DFT results

[r²SCAN+U] NaCa2Mn2(AsO4)3 (I41/acd): shear modulus of elasticity = 47 GPa, elastic modulus = 123 GPa
[DFT (r2SCAN)] CoGaGe (Pnma), (102) surface, no spin: surface energy = 0.99 J m⁻²
[DFT (r2SCAN)] Mg2GaGe2P5 (C2221): D_calc = 3.21 g/cm³, cohesive energy per atom = 3.51 eV/atom
[DFT (LDA)] Ti4CuAu3 (Pmm2): cell volume per atom = 15.1 Å³ per atom
[hybrid DFT (HSE06)] Ca3Y2Ti3O12 (Ia-3d): calculated bandgap energy = 5.67 eV
[DFT (r2SCAN)] Tm2Rh3Ge (R-3m), (20-25) surface plane: work function Φ = 3.71 eV
[a hybrid's calculation of manganese's light (HSE06 ΔSCF on r²SCAN+U's structure, scaled to measurement)] CaWO4 (I41/a): Mn²⁺ emission energy = 2.33 eV
[DFT (r2SCAN)] Fe2MnSi (P42/mmc): maximum local magnetic moment = 2.53 μ_B, saturation magnetization = 1.80 T, magnitude of the spin polarisation of the Fermi-level density of states = 12 %, energy advantage of parallel spin alignment over the best alternative arrangement = 57 meV per magnetic atom; vs observed: Fe2MnSi (L2_1, Fm-3m): saturation moment per atom = 0.6 μB (5 K, bulk, prepared at 900 C)
[hybrid DFT (HSE06)] CaZnO2 (R-3m): enthalpy of formation = -2.15 eV/atom
[DFT (r2SCAN)] NaPbBi7Si6O24 (P3), (0001) surface plane (remark: may be polar): surface energy = 0.79 J m⁻²
[DFT (r2SCAN)] Ni12Zn9Sn2Ge (Cm), (001) surface, slab: large: energy of adsorption of CO (r²SCAN meta-GGA) = -1.11 eV, energy of adsorption of HCOO (r²SCAN meta-GGA) = -1.11 eV, E_ads(CO) − E_ads(HCOO) (r2SCAN) = -0.01 eV
[the study of doping limits (r²SCAN+rVV10, against HSE06's band edges)] delafossite CuInO2 (R-3m): E_F − E_V at the p-type doping limit = -0.43 eV